When Ge vacancy in beta-GeSe2 [P21/c] (site 4e at 0.17 0.15 0.28) is calculated with r²SCAN+rVV10 with HSE06 band edges (remark: further charges may be stable), the (+/2+) CTL above the VBM is 0.10 eV, the (+/2+) CTL below the CBM is 2.33 eV, the (0/+) CTL above the VBM is 0.17 eV, the (0/+) CTL below the CBM is 2.27 eV, the (2-/0) CTL above the VBM is 1.92 eV and the (2-/0) CTL below the CBM is 0.52 eV.

When CrBaF₄ (0 0 1) [I4/mcm] (outermost layer half a plane of Cr, subsurface 2 F) is calculated with r²SCAN+U, the magnetic moment within the atomic spheres of the uppermost Cr atoms is 2.96 μ_B.

When interstitial Ru in rhombohedral YOF [R-3m] is calculated with r²SCAN with HSE06 band edges, the ZPL position for hole capture by a center of charge +1 is 3.95 eV, the lattice relaxation energy for hole capture by the +1 charge state is 1.48 eV, the average vibrational quantum for hole capture by a center of charge +1 is 54 meV, the lower limit of the Huang-Rhys parameter for hole capture at q = +1 is 27.5, the classical barrier for nonradiative hole capture in charge state +1 is 1.03 eV and the peak emission energy Eem for hole capture at charge +1 (if radiative) is 2.47 eV.

Experimentally, InCu4Mn (P63mc) has an ordered moment of 4.5 μB (for Mn, at 22 K, by neutron diffraction). When InCu₄Mn [P6₃mc] is calculated with r²SCAN, the site-resolved magnetic moment (Mn) is 4.20 μ_B and the site-resolved magnetic moment (In) is -0.04 μ_B.

When Al₂PdY (0 1 0) [Cmcm] (outermost layer Y, subsurface 2 Al) is calculated with r²SCAN, the shift of the outer Y atoms toward the vacuum, relative to the slab midplane is -0.13 Å.

When Baᵢ migration in Y₂BaO₄ [Pnma] (ion charge: 2, path: the easiest that leads in all three directions) is calculated with r²SCAN on a learned potential's paths, the 3D migration barrier is 1.80 eV.

We ran r²SCAN with HSE06 band edges on a promethium-on-yttrium substitution in ScY₃O₆ [Ia-3] (in the growth environment that most promotes this defect) and found that its energy of formation for net charge 0 with the electron chemical potential at the VBM is 0.36 eV, its energy of formation for net charge -1 with the electron chemical potential at the VBM is 5.40 eV and its energy of formation for net charge -2 with the electron chemical potential at the VBM is 10.61 eV.

When a phosphorus-site vacancy in Sn₂Cd₂AsP₃ [C2] (4c site (0.25, 0.26, 0.74)) is calculated with HSE (remark: further charges may be stable), the (0/+) CTL above the VBM is 0.53 eV, the (0/+) CTL below the CBM is 0.44 eV, the (-/0) CTL above the VBM is 0.82 eV and the (-/0) CTL below the CBM is 0.15 eV.

Experimentally, SnCa2O4 (Pbam) has a band gap of 5.05 eV. When SnCa₂O₄ [Pbam] is calculated with r²SCAN, the theoretical smallest valence-to-conduction band separation at the same k-point is 3.52 eV and the bandgap calculated with spin–orbit coupling (SOC) is 3.53 eV.

When a disordered solid solution of Sr₂Mo₀.₂₅Fe₀.₇₅O₄ [Immm] is calculated with r²SCAN+U, the energy of mixing is -59.4 meV atom⁻¹, the interaction parameter Ω is -2.219 eV per shared site, the net spin moment ms is 0.00 μB/atom, the density ρ is 5.26 g/cm^3 and the excess volume relative to Vegard's law is 2.1 %.

We ran r²SCAN with HSE06 band edges on a bismuth-site vacancy in Bi₂O₆S [C2/c] and found that its number of unpaired electrons per defect of charge +2 is 1, its number of unpaired electrons per defect of charge +1 is 2 and its number of unpaired electrons per defect of charge -3 is 0.00.

When a chlorine-on-sulfur substitution in BaTeS₃ [Pnma] (4c site (0.13, 0.25, 0.56)) is calculated with r²SCAN+rVV10 with HSE06 band edges, the (0/+) CTL above the VBM is 1.39 eV, the (0/+) CTL below the CBM is 1.29 eV, the (-/0) CTL above the VBM is 1.68 eV and the (-/0) CTL below the CBM is 1.00 eV.

When AlGaSrTe₄ (2 1 0) [P4/nbm] (outermost layer Te, subsurface Sr (out of SrGaAl), Te, Te, GaAl (out of SrGaAl) and Te, from the bulk band edges) is calculated with HSE, the electron affinity (EA) is 3.2 eV.

When an isolated Si solute atom in eta-carbide-type Fe₃W₃N is calculated with r²SCAN (remark: it replaces Fe), the heat of solution ΔH_sol at the solubility limit is 0.39 eV and the volume change of the host lattice is -0.9 Å³ per solute atom.

When C on O's site next to Ti on Al's site in alpha-Al2O3 [R-3c] is calculated with HSE, the Eb for neutral pair from neutral constituents (> 0 is attractive) is 1.93 eV.

We ran r²SCAN on a disordered solid solution of Cu₀.₃₃₃Ag₂.₆₆₇PSe₄ [Pmn2₁] and found that its atomic volume is 24 A^3/atom.